First-principles data

cubic CaSiO3 perovskite (space group Pm-3m), +1% uniaxial strain along [001] / hybrid DFT (HSE06) / calculated minimum direct band gap: 6.896 eV / E_strain: 0.789 meV/atom / longitudinal stress in uniaxial tension (+) or compression (−): 2.756 GPa
ordered AlAs0.5Sb0.5 (space group Pmn21), at 6 GPa / DSH / calculated minimum direct band gap: 1.373 eV
Au3VSe4 (space group P-43m) / hybrid DFT (HSE06) / calculated minimum direct band gap: 1.561 eV
Ge2BiSbSe5 (space group Cm), uniaxial [100] strain of +1% / hybrid DFT (HSE06) / calculated minimum direct band gap: 0.596 eV / E_strain: 0.371 meV/atom / longitudinal stress in uniaxial tension (+) or compression (−): 0.476 GPa
Li2MgCdP2 (space group P-4m2) / revPBE0 / calculated minimum direct band gap: 3.004 eV
B2PAs (space group P-4m2), -2.4% uniaxial strain along [100] / hybrid DFT (HSE06) / calculated minimum direct band gap: 1.781 eV
Zr3N4 (space group Pnma) / DFT (LDA) / calculated minimum direct band gap: 1.074 eV [experiment: Zr3N4 (cubic (c-Zr3N4), I-43d): band gap = 1.6 eV]
ZnTe, strained +1.5% in shear between [001] and [110] / r2SCAN+D3(BJ)-ATM / calculated minimum direct band gap: 1.808 eV [experiment: unstrained ZnTe (F-43m): band gap = 2.2 eV (approximate)]
Hf3N4 (space group C2/m), biaxial ε_∥ = -1.5%, (001) plane / DFT-PBEsol / calculated minimum direct band gap: 0.838 eV [experiment: unstrained Hf3N4 (I-43d): band gap = 2.05 eV (soft X-ray absorption and emission spectroscopy)]
h-BN, uniaxial [1-100] strain of +3.6% / hybrid DFT (HSE06) / calculated minimum direct band gap: 5.761 eV [experiment: BN (hexagonal layered, P63/mmc): smallest direct gap = 6.36 eV (film, 300 K, photocurrent excitation spectroscopy)]
Mg2ZnS3 (space group Cc) / hybrid DFT (HSE06) / calculated minimum direct band gap: 4.069 eV
Ba2SeH2 (space group I4/mmm), -0.5% biaxial strain in the (100) plane / HISS / calculated minimum direct band gap: 3.284 eV / E_strain: 0.336 meV/atom / mean in-plane stress σ_∥ (positive = tensile): -0.450 GPa
In2GaAl3Sb6 (space group P31m) / GW (G0W0@PBEsol) / calculated minimum direct band gap: 0.896 eV
Fr6Se2IBr (space group P-6m2), biaxial ε_∥ = -1%, (0001) plane / hybrid DFT (HSE06) / calculated minimum direct band gap: 2.223 eV
CdMg3O4 (space group P-4m2) / evGW0@PBEsol / calculated minimum direct band gap: 3.624 eV
CaMg2Bi2 (space group P-3m1), biaxial ε_∥ = -1.5%, (0001) plane / SCAN0 / calculated minimum direct band gap: 1.929 eV